First-principles data

HgBa2O2Cl2 in C2/m, No. 12 was studied in G0W0+BSE, where its ground-state direct-exciton binding energy equals 1.617 eV, its energy of the first bright exciton equals 4.862 eV and its refractive index at 589 nm including excitonic effects equals 1.968.
Within PET-MAD-S 1.6 (machine-learned potential), GaAgSc in P-6m2, No. 187 (+0.75% [1-100] uniaxial strain) is found to have a volume per atom of 18 A^3/atom.
Au2ScLuO6 in P2/m, No. 10 (in the ScGaAu2O6 lattice) was studied in HISS+SOC, where its calculated VBM–CBM gap equals 2.9 eV.
Within PBEsol, GaCuPdIr in F-43m, No. 216 is found to have a resistivity ρ at 300 K of 5 uOhm cm.
Within PBEsol, wurtzite-derived Mg2SbN3 is found to have a minimum optical phonon frequency ω_min at the Γ point (imaginary modes negative) of 132.8 cm^-1, a κl,avg (300 K) of 35.55 W/mK and a lattice thermal conductivity (κxx + κyy + κzz)/3 at room temperature with one isotope per element of 36.82 W/mK.
Al2Hg2MgBa in P-3m1, No. 164 (in the BaMgAu2Al2 lattice) was studied in r²SCAN+SOC, where its D(E) averaged from about 0.2 eV below to about 0.2 eV above EF equals 0.391 states/eV per atom.
TiTaAl6 in C2/m was studied in PET-OMAD-S (machine-learned potential), where its formation enthalpy equals -0.4 eV per atom.
L12 Pt3Cr was studied in SCAN+rVV10, where its volume per atom equals 14 A^3/atom. Experimentally, it has a volume of 14.52 Å³/atom (diffraction).
Ir3Rh3V2 in P-6m2, No. 187 was studied in r²SCAN+SOC, where its D(E) averaged from about 0.2 eV below to about 0.2 eV above EF equals 0.482 states/eV per atom.
Within MACE-MPA-0 (machine-learned potential), Cu4As in I4/m, No. 87 is found to have a formation enthalpy of 0.0 eV per atom.
RbAgNa2SeS in Imm2 was studied in r2SCAN, where its ρ_calc equals 3.700 g cm⁻³, its mean nearest-neighbour distance equals 2.714 Å, its length of lattice vector a equals 6.632 Å, its b-axis length equals 6.670 Å, its c lattice constant equals 14.22 Å and its average distance from the Ag site to its 9 nearest neighbors equals 3.507 Å.
Within MACE-MPA-0 (machine-learned potential), Cs2RuBr6 in Fm-3m is found to have a formation enthalpy of -1.2 eV per atom.
Within PBEsol+U, GaInCu2O4 in C2/m, No. 12 is found to have a volume per atom of 12 A^3/atom.
AlNbTi in P63/mmc, No. 194 (shear strain of +1.2% between the [11-20] and [1-100] directions) was studied in PBEsol, where its minimum optical phonon frequency ω_min at the Γ point (imaginary modes negative) equals 116.5 cm^-1.
fluorite cadmium difluoride in Fm-3m, No. 225 (-2.25% [111] uniaxial strain) was studied in r2SCAN, where its elastic strain energy equals 1.631 meV atom⁻¹ and its longitudinal stress in uniaxial tension (+) or compression (−) equals -1.672 GPa.
orthorhombic lanthanum indium oxide (-0.75% [100] uniaxial strain) was studied in r2SCAN, where its static dielectric constant equals 25. Measurements on unstrained LaInO3 (orthorhombic perovskite, Pnma) find a static permittivity of 23.7 (single crystal).